Simulation summary

1. SSe7SnW3 (P3m1), -1.6% biaxial strain in the (0001) plane: PBE+D3(BJ) density of electronic states g(E) within roughly 0.4 eV on either side of the Fermi level 0.170 states/eV per atom, strain energy 7.019 meV/atom, half-trace of the in-plane stress tensor (compression negative) -3.485 GPa
2. BiCa2O6Ta (P4/mmm): vdW-DF2 theoretical energy band gap 0.0 eV
3. ordered InAs0.125P0.125Sb0.75 (Imm2): r2SCAN meta-GGA average volume per atom 33 A^3/atom
4. cubic barium ruthenate: DFT (PBEsol) formation energy from the elements -1.8 eV/atom
5. Zn2HfSnO6 (R3), +1% uniaxial strain along [11-20], other dimensions held: DFT (PBEsol) mean NN distance 2.004 Å, shortest Zn–X distance (X in the first shell) 1.981 Å, longest Zn bond length in the first coordination shell 2.006 Å
6. NaIn (Fd-3m): DFT (PBE) average volume per atom 26 A^3/atom [measured: volume 24.63 Å³/atom (diffraction)]
7. ordered Mg0.6Zn0.4O (R-3m), +1.5% uniaxial strain along [0001]: DFT (PBE) mean strain normal to the load axis -0.304 %
8. NiRuSi4 (P4/mmm), +3% biaxial strain in the (110) plane: WC theoretical energy band gap 0.0 eV
9. WMo3N4 (P2/m): PET-OMat-S (machine-learned potential) formation energy from the elements -0.4 eV/atom
10. tungsten telluride (WTe2), two-dimensional crystal: HSEsol theoretical E_g (direct) 1.697 eV
11. ordered Ge0.5Si2Sn0.5C2 (Imm2), +1.5% biaxial strain in the (001) plane: DFT (PBE) (remark: doubtful: the k-mesh, or the interpolation on it, may be too coarse) density of electronic states g(E) within roughly 0.2 eV on either side of the Fermi level 0.135 states/eV per atom
12. germanium(IV) nitride (Ge3N4) (I-43d), +1.5% biaxial strain in the (111) plane: PBE0@PBE theoretical E_g (direct) 3.707 eV
13. SrPbZr2O6 (Pmm2), on the lattice of BaPbZr2O6: DFT-LDA mean bond length between the Sr site and its 12 nearest neighbours 2.911 Å
14. NbO5Ta (P2/m), +2.25% biaxial strain in the (001) plane: HSE06@PBE theoretical E_g (direct) 4.433 eV
15. InGaSe2 (I222): HSE06 hybrid DFT theoretical E_g (direct) 0.501 eV
16. ordered Mg0.5Zn0.5O (Pmn21): optB88-vdW theoretical energy band gap 1.9 eV [measured: Mg0.5Zn0.5O (alloy): band gap 4.5 eV (film)]